DFT results

PET-OMat-S (machine-learned potential) run on Al7In (P4/mmm) (remark: without LO-TO splitting) finished: highest-frequency Γ mode without LO–TO splitting = 288 1/cm
PBE run on aluminium niobate (AlNbO4) (P-4m2) (remark: doubtful: the cell is unstable against strain in DFT) finished: C11 = 356.4 GPa, C12 = 254.2 GPa, C13 = 63.18 GPa, C33 = 247.1 GPa, C44 = -415.6 GPa
GFN1-xTB (tight binding) run on BP (P63/mmc) finished: G_VRH = 39.30 GPa, Hill-averaged Young's modulus = 100.6 GPa, C11 = 415.5 GPa, C12 = 158.8 GPa, C13 = 2.44 GPa; vs measured: BP (F-43m): shear modulus 157 GPa (polycrystal, derived from nanoindentation modulus and X-ray bulk modulus), Young's modulus 324 GPa
r2SCAN run on PdMg6Sb (Amm2) finished: atomic volume = 21.1 A^3/atom
optB88-vdW run on PtNi (Pm-3m), pressurized to 1.5 GPa finished: near-Fermi-level density of states (DOS, window half-width ≈ 0.2 eV) = 1.690 states/eV per atom, mean Fermi velocity ⟨vF⟩ = 3.206 10⁵ m/s, enthalpy relative to the CuPt-type phase = 21.43 meV atom⁻¹
GFN1-xTB (tight binding) run on AlGa3P3As (Cm) finished: atomic volume = 22.4 A^3/atom
r2SCAN+rVV10 run on In2AuCo (Cmmm), ε_biax = +3% in the (100) plane (remark: doubtful: the average over energy may be far from the value at the Fermi level itself, and can even change the other way) finished: near-Fermi-level density of states (DOS, window half-width ≈ 0.4 eV) = 0.404 states/eV per atom, spin polarisation near the Fermi level = -23.51 %
PBE run on MoLaKO4 (I4mm) finished: ΔEf = -2.35 eV atom⁻¹
rev-vdW-DF2 run on ScB3N4 (Pmm2) finished: atomic volume = 10.6 A^3/atom
PBEsol run on V5B2Si T2 phase, -1% [001] uniaxial strain finished: near-Fermi-level density of states (DOS, window half-width ≈ 0.4 eV) = 0.475 states/eV per atom, strain-induced change in total energy = 1.395 meV atom⁻¹, uniaxial stress (tension positive) = -3.943 GPa
PBE+D3(BJ) run on GaSbSe2Te (R3m) (remark: without LO-TO splitting) finished: highest-frequency Γ mode without LO–TO splitting = 205 1/cm
CHGNet 0.3.0 (machine-learned potential) run on Rb2Cu2Cl3Br3 (Cm), -1% uniaxial strain along [100] finished: atomic volume = 27.9 A^3/atom